At the hybrid DFT (HSE06) level, AgSbS2 [#62] shows a calculated energy gap of 1.96 eV. Measurements on AgSbS2 (phase not stated) find a band gap of 1.72 eV.
At the HSEsol level, Hf3S2Se2Te2 [P3m1] (+5.4% shear strain between [1-100] and [0001]) shows an electronic density of states near the Fermi level (within about 0.2 eV) of 0.088 states/eV per atom.
According to MGGAC, lithium niobate-type MgTiO3 (+1.5% uniaxial strain along [1-100]) has a calculated energy gap of 4.18 eV. Experiment gives unstrained MgTiO3 (geikielite, R-3) a band gap of 3.7 eV.
According to HSE06+D3, C7H8S [#4] (at 4 GPa) has a calculated min. direct gap of 4.497 eV.
At the DFT (r2SCAN) level, HgZn3SSe3 [#8] (-1.2% biaxial strain in the (001) plane) shows a hole conductivity effective mass (directional harmonic mean) of 0.261 m_e, an E_strain of 1.981 meV/atom and a half-trace of the in-plane stress tensor (compression negative) of -1.086 GPa.
According to HSE06@PBE, SnO2 [I4/m] (+3.38% shear strain between [100] and [001]) has a calculated energy gap of 3.59 eV. In experiments on unstrained SnO2 (P42/mnm), the optical gap is 3.63 eV (powder, diffuse reflectance).
According to GFN1-xTB (tight binding), In2Ga5P7 [R3m] (+4.5% uniaxial strain along [0001]) has an E_strain of 16.91 meV/atom and a stress along the uniaxial loading direction (positive for tension) of 5.131 GPa.
At the hybrid DFT (HSE06) level, Cs2CoSeSF [Cm] shows a mean atomic volume of 23.3 A^3/atom.